According to DFT-r2SCAN, Sc4Fe4Ge7 in I4/mmm has an energy of formation of -0.52 eV/atom.
According to the study of adsorption in HSE06+D4 (starting from r²SCAN's structures), Ruddlesden-Popper SrLa2Al2O7(100) surface has an adsorption energy of F by HSE06+D4 of 0.547 eV.
At the DFT-r2SCAN level, B-type Sc2O3 in C2/m shows a computed band gap of 4.05 eV. In experiments on Sc2O3 (Ia-3), the band gap is 6.0 eV (approximate).
At the r²SCAN+rVV10 level, the (110) surface of PaScTc2 in Fm-3m shows a surface energy of 2.01 J/m2.
According to rev-vdW-DF2, InSbS in C2/m has an energy of formation of -0.33 eV/atom.
According to a Pourbaix diagram (r²SCAN, with tabulated energies of ions and oxides), Bi3Ta12SbO36 in Cm (pH: 7) has a driving force to decompose in water at pH 7 and 1.23 V of 0.05 eV per atom, a share of its atoms other than O and H that dissolve or leave as gas at pH 7 and 1.23 V of 0.00 % and a volume of the solids with oxygen that it turns into at pH 7 and 1.23 V, over its own of 1.0.
At the DFT-HSE06 level, TiTcN2 in Pmmn shows a computed band gap of 0.00 eV.
At the DFT-r2SCAN level, ordered Mg0.5Hg0.25Zn0.25Se in I-42m shows a shear modulus of 19 GPa and a Young's modulus of 51 GPa.
At the DFT-HSE06 level, Ga4SnSb2Te in I-42m shows a computed least direct gap of 0.77 eV.
At the RPBE level, SrCu5P3 in Cmcm (remark: −0.35 eV and −0.19 eV on other faces) shows an adsorption energy of H by RPBE of 0.087 eV.
According to DFT-r2SCAN, YCu4Ge2 in P4_2/mnm has a density of 7.69 g/cm³, an energy above competing phases of 41 meV/atom, a cohesive energy of 4.28 eV/atom and a states at Fermi level of 0.39 per eV per atom.
According to DFT-r2SCAN, NaPr(CO3)2 in Pmc2_1 has a volume of 11.7 Å³/atom.